First-principles data

formula & symmetry & functional & atomic volume [Å³ per atom] & experiment \\
\hline
hexagonal AlCuGd & P-62m & r2SCAN meta-GGA & 19.3 & - \\
hexagonal Ga2Pr & P6/mmm & r2SCAN meta-GGA & 22.9 & volume 22.83 Å³/atom (diffraction) \\
Ta2NbAl & P4/mmm & r2SCAN meta-GGA & 17.4 & - \\
tetragonal CoRh2Ta & P4/mmm & r2SCAN meta-GGA & 13.9 & - \\
tetragonal Cm2Sb & I4/mmm & r2SCAN+rVV10 & 29.3 & - \\
hexagonal As7Ce2Ni12 & P-6 & r2SCAN meta-GGA & 13.9 & - \\
monoclinic Co2Ir4Rh3 & C2/m & r2SCAN meta-GGA & 13.5 & - \\
monoclinic C4H2CuN2O2 & C2/c & r2SCAN+rVV10 & 10.5 & volume 10.93 Å³/atom (293 K, diffraction) \\
Y3AgIn & Cmcm & r2SCAN meta-GGA & 27.1 & - \\
tetragonal As4Ca2Cu3Mg & P-4m2 & r2SCAN meta-GGA & 18.7 & - \\
SrPt2GeSi & P4/nmm & r2SCAN meta-GGA & 19.0 & - \\
rhombohedral GeSeY2 & R-3m & r2SCAN+rVV10 & 24.8 & - \\
cubic Pa3PuRb4S12 & Im-3m & r2SCAN+rVV10 & 28.4 & - \\
orthorhombic SnZn5Zr6 & Immm & r2SCAN meta-GGA & 19.0 & - \\
orthorhombic Ca2O5PdSr & Immm & r2SCAN meta-GGA & 13.4 & - \\
tetragonal HfSn2Ta2Zr & I4mm & r2SCAN meta-GGA & 21.0 & - \\
Rb2CuICl3 & Aea2 & r2SCAN+rVV10 & 30.5 & - \\
monoclinic La2S4Y3 & C2/m & r2SCAN meta-GGA & 24.7 & - \\
Ca2EuBi2 & P-3m1 & r2SCAN+rVV10 & 36.5 & - \\
trigonal I2SiTb2 & P-3m1 & r2SCAN+rVV10 & 32.5 & - \\
cubic Al13Cr4Si4 & F-43m & r2SCAN meta-GGA & 15.2 & - \\
orthorhombic InLa6Zn5 & Cmmm & r2SCAN meta-GGA & 27.3 & - \\
monoclinic Br8CrCs3Tl3 & C2/m & r2SCAN+U+rVV10 & 41.5 & - \\
Eu3Mn2CmO8 & Amm2 & r2SCAN+U & 13.0 & - \\